Computed values

crystal	space group	system	functional	remark	result	experiment
ordered Hg0.5Cd0.5Se0.5S0.5	R3m	-	DFT (r2SCAN)	-	formation energy -0.5 eV/atom	-
wurtzite-derived Mg2SbN3	Cmc21	-	DFT (r2SCAN)	-	energy given off on taking up O2 8.71 eV per molecule; mass that the first step takes up as O2 15.1 %	-
Cu2MgSnTe4	I-4	-	r2SCAN+rVV10	-	volume 30 Å³/atom	-
Al4NiZn	I4/mcm	-	DFT (r2SCAN)	-	shear modulus 47 GPa; Young's modulus 123 GPa	-
ceria (CeO2)	Fm-3m	-	DFT (r2SCAN)	-	shear modulus 78.2 GPa; Young's modulus 206 GPa	shear modulus = 82.7 GPa (cubic fluorite, ceramic, ultrasonic shear sound speed and XRD density), Young's modulus = 215 GPa (polycrystal, nanoindentation)
wolframite NiO4W	-	-	DFT (r2SCAN)	-	density 8.00 g/cm³; energy above competing phases -60 meV/atom	-
H5Li4Ru	I4/m	(101) surface plane	DFT (PBEsol)	-	surface energy 0.7 J/m2	-
Rb3MnO3	P21/c	-	r2SCAN+U	-	bulk modulus 38 GPa	-
NaCaBe2(BO3)2F	Cc	-	DFT (r2SCAN)	-	density 2.76 g/cm³; energy above competing phases 13 meV/atom; cohesive energy 6.10 eV/atom	-
ordered GeTe0.75S0.25	Pc	-	r2SCAN+rVV10	-	volume 26 Å³/atom	-
Heusler Cu2InZr	-	-	DFT (r2SCAN)	-	formation energy -0.3 eV/atom	-
Ca7H26Ra6	C2/m	-	hybrid DFT (HSE06)	-	calculated least direct gap 3.46 eV	-
BBr3K	P21/c	-	DFT (r2SCAN)	-	density 3.34 g/cm³; energy above competing phases 29 meV/atom; cohesive energy 3.33 eV/atom	-
Fe3Zn4	P63/m	-	DFT (r2SCAN)	-	formation energy 0.0 eV/atom	-
Al3FeY2	R-3m	-	DFT (r2SCAN)	-	density 4.48 g/cm³; energy above competing phases 23 meV/atom; cohesive energy 4.38 eV/atom; states at Fermi level 0.65 per eV per atom	-
LuNiSn2	C2/m	no spin	DFT (r2SCAN)	-	formation energy -0.4 eV/atom	-
rock-salt HfC	Fm-3m	(100) surface	DFT (r2SCAN)	-	work function 4.2 eV	work function = 3.26 eV (single crystal, (100) face, emitter tip, from Fowler-Nordheim slope and energy distribution, field emission)
quartz-type BO4P	-	-	hybrid DFT (HSE06)	-	calculated band gap 9.4 eV	-
CoGeO3	C2/c	(22-1) surface	DFT (r2SCAN)	-	surface energy 1.0 J/m2	-
SrS3	Aea2	-	an optimally tuned hybrid (PBE-based)	-	tuned share of exact exchange at short range 36.6 %; spread of the Wannier function that it's tuned on 3.64 Å²	-
MnP-type AsFe	-	-	DFT (r2SCAN)	-	largest atomic moment 2.02 μB; magnetisation 0.00 T; size of the spin polarisation at Fermi level 0.00 %; lead of parallel spins over the best other order -148 meV per magnetic atom	ordered moment = 0.5 μB (MnP type, for Fe, double-helical magnetic order)
BeN4Si2Zn	Pc	(032) surface plane	DFT (r2SCAN)	may be polar	surface energy 2.5 J/m2	-
Pb2TeO5	C2/c	(100) surface	r2SCAN+rVV10	-	surface energy 0.5 J/m2	-
GaPd7	Fm-3m	(111) surface plane	DFT (r2SCAN)	-	surface energy 1.4 J/m2	-